Benchmark for inverse Heusler Fe2NiSi

Lattice constant a
- calculated, DFT (PBEsol): 5.565 Å
- calculated, r2SCAN meta-GGA: 5.624 Å
- expt.: 5.671 Å (inverse Heusler, Hg2CuTi type, XRD refinement)

Net moment
- calculated, r2SCAN-L: 1.268 μB/atom
- calculated, PBEsol+SOC: 1.157 μB/atom
- calculated, r2SCAN+rVV10: 1.345 μB/atom
- calculated, revTPSS: 1.222 μB/atom
- calculated, optB88-vdW: 1.143 μB/atom
- calculated, DFT (PBE): 1.188 μB/atom
- calculated, vdW-DF: 1.265 μB/atom
- calculated, HSE06 hybrid DFT: 1.5 μB/atom
- calculated, r2SCAN meta-GGA: 1.357 μB/atom
- calculated, revPBE: 1.203 μB/atom
- calculated, MS2: 1.262 μB/atom
- calculated, DFT-LDA: 1.03 μB/atom
- calculated, DFT (PBEsol): 1.118 μB/atom
- expt.: 1.025 μB (saturation moment per atom, inverse Heusler, Hg2CuTi type, SQUID magnetometry)